Calculated properties

Q: What does TPSSh give for ZnN6 (C2, monoclinic) (at 6 GPa)?
A: The calculated band-gap energy is 3.6 eV.

Task: estimate the DFT-HSE06 result for Sc2SiSe (R-3m, rhombohedral) (+3% uniaxial strain along [11-20]).
Answer: DOS within ~0.2 eV of EF 0.127 states/eV per atom

Q: What does DFT (LDA) give for BaSnS3 (Pm-3m, cubic) (at 12 GPa)?
A: The isotropic Poisson ratio (VRH) is 0.319, the isotropic aggregate VP is 5.915 km s⁻¹, the isotropic aggregate VS is 3.049 km s⁻¹ and the ΘD (elastic) is 364.9 K.

Task: estimate the DD-PBE0 result for ZrS2O8 (C2/m, monoclinic).
Answer: calculated band-gap energy 6.6 eV

Q: What does PBEsol+SOC give for MnNiF6 (R-3)?
A: The maximum atom-resolved spin moment is 2.799 μ_B and the magnitude of the largest atomic orbital magnetic moment is 0.158 μ_B.

Task: estimate the DFT-r2SCAN result for cubic perovskite lanthanum titanium trioxide (remark: without LO-TO splitting).
Answer: ω_max(Γ) 636 cm⁻¹
As measured, LaTiO3 (Pnma) has a highest zone-centre phonon of 655 cm⁻¹ (300 K, polarized micro-Raman).

Q: What does rev-vdW-DF2 give for 4H-tin(IV) sulfide (+2% uniaxial strain along [11-20])?
A: The strong-absorption onset (α = 10 μm⁻¹) is 1.999 eV, the optical reflectance for 589 nm light is 32.96 %, the real refractive index (589 nm) is 3.598, the extinction coefficient at 589 nm is 0.573, the real refractive index (193 nm) is 1.774 and the extinction coefficient at 193 nm is 2.742.
In the lab, unstrained SnS2 (P-3m1) shows a refractive index of 2.16 (at 589 nm, least principal value).

Q: What does DFT-r2SCAN give for Y3CuAg2Ga3 (P-62m, hexagonal)?
A: The DOS within ~0.2 eV of EF is 0.458 states/eV per atom.

Q: What does N12 give for URhGa (P-62m, hexagonal)?
A: The DOS within ~0.2 eV of EF is 1.630 states/eV per atom, the near-EF spin polarization is 52.83 % and the maximum atom-resolved spin moment is 1.873 μ_B.

Q: What does DFT-r2SCAN give for Zr2FeSi2 (C2/m, monoclinic)?
A: The DOS within ~0.2 eV of EF is 0.484 states/eV per atom, the polycrystalline shear modulus in the Voigt-Reuss-Hill approximation is 108.4 GPa, the Young's modulus E in the Hill approximation is 267.0 GPa, the isotropic Poisson ratio (VRH) is 0.232, the isotropic aggregate VP is 7.125 km s⁻¹ and the isotropic aggregate VS is 4.210 km s⁻¹.

Q: What does WC give for YNi2Ga (P6_3/mmc, hexagonal)?
A: The calculated band-gap energy is 0.0 eV.

Q: What does DFT-PBEsol give for TiP (Fm-3m) (on the lattice of ScP)?
A: The DOS within ~0.2 eV of EF is 0.849 states/eV per atom, the average vF is 4.213 10⁵ m/s, the polycrystalline shear modulus in the Voigt-Reuss-Hill approximation is 53.95 GPa, the Young's modulus E in the Hill approximation is 125.4 GPa, the elastic constant C11 is 145.1 GPa and the elastic constant C12 is 20.29 GPa.

Q: What does N12-SX give for C14H24N2NiO15P4 (C2/c, monoclinic) (-2% biaxial strain in the (001) plane)?
A: The magnetization M is 0.0 μB per atom.

Task: estimate the DFT-PBEsol result for PbZn5S6 (P3m1, trigonal).
Answer: atomic volume 21 Å³ per atom

Q: What does DFT-PBEsol give for RhCo3Ni2Ga6 (I4/mmm, tetragonal) (on the lattice of RhCo3Ni2Al6)?
A: The mean nearest-neighbor separation is 2.461 Å and the mean distance between the Ga site and its first-shell neighbors is 2.614 Å.

Q: What does DFT-r2SCAN give for Mn4Pt2Pd2CoNi3 (I4mm, tetragonal) (on the lattice of Mn4Fe2Pd2CoNi3)?
A: The DOS within ~0.4 eV of EF is 0.639 states/eV per atom, the near-EF spin polarization is -18.99 % and the maximum atom-resolved spin moment is 3.836 μ_B.

Task: estimate the DFT-r2SCAN result for TaNbC2 (C2/m, monoclinic).
Answer: DOS within ~0.2 eV of EF 0.412 states/eV per atom

Q: What does MACE-MPA-0 (machine-learned potential) give for ZrTa2CrC4 (R3m, rhombohedral)?
A: The bulk modulus B0 is 304 GPa.

Q: What does rev-vdW-DF2 give for F (fluorine) (P2_1/c, monoclinic) (remark: doubtful)?
A: The a-axis lattice constant is 3.747 Å, the cell parameter along the b axis is 3.271 Å, the cell parameter along the c axis is 5.782 Å, the mass density is 2.072 g/cm^3 and the mean nearest-neighbor separation is 1.423 Å.
Measurements on F2 (solid) find a density of 1.9 g/cm³.

Task: estimate the DFT-r2SCAN result for HfVS3Se (Pm, monoclinic).
Answer: DOS within ~0.2 eV of EF 0.301 states/eV per atom, near-EF spin polarization 76.58 % and maximum atom-resolved spin moment 1.270 μ_B

Q: What does DFT-PBEsol give for CrPt9Ag2 (P4/mmm, tetragonal) (no spin)?
A: The calculated band-gap energy is 0.0 eV.

Task: estimate the CHGNet 0.3.0 (machine-learned potential) result for ScRh4In3 (Pmmm) (-1.5% uniaxial strain along [010]).
Answer: strain energy per atom 0.639 meV/atom and σ (uniaxial, tension positive) -0.734 GPa

Task: estimate the optB88-vdW result for NaCaIrH6 (P4/nmm, tetragonal).
Answer: electron effective mass m* 0.55 m_e

Task: estimate the MACE-MPA-0 (machine-learned potential) result for LiMgPtPb (F-43m).
Answer: bulk modulus B0 68 GPa

Task: estimate the DFT-PBEsol result for Mn2CuAu3 (Cmmm) (+3.6% shear strain between [001] and [100]).
Answer: DOS within ~0.4 eV of EF 0.606 states/eV per atom, maximum atom-resolved spin moment 3.786 μ_B, strain energy per atom 4.835 meV/atom and τ 2.875 GPa

Q: What does TASK give for WC-type vanadium monocarbide?
A: The magnetization M is 0.4 μB per atom.

Q: What does TASK give for Sn4Ta4TeSe3 (I4mm) (+2% biaxial strain in the (001) plane, other dimensions held)?
A: The DOS within ~0.4 eV of EF is 0.342 states/eV per atom.

Q: What does DFT-r2SCAN give for Ag2AuCu5 (Imma, orthorhombic)?
A: The DOS within ~0.4 eV of EF is 0.258 states/eV per atom and the energy relative to the Cmmm ordering is -9.403 meV/atom.

Q: What does PET-OMat-S (machine-learned potential) give for CoRuCu10 (Cm, monoclinic) (Cm order)?
A: The atomic volume is 12 Å³ per atom.

Q: What does r2SCAN+rVV10 give for Sr5Ga5Si (P-6m2, hexagonal)?
A: The DOS within ~0.4 eV of EF is 0.326 states/eV per atom.

Task: estimate the DFT-PBEsol result for Hg3PI3 (Pm, monoclinic) (on the lattice of Hg3AsI3).
Answer: bulk modulus B0 13 GPa

Q: What does MACE-MPA-0 (machine-learned potential) give for La2RhAl4Ge2 (I4/mmm, tetragonal)?
A: The formation energy from the elements is -0.8 eV/atom.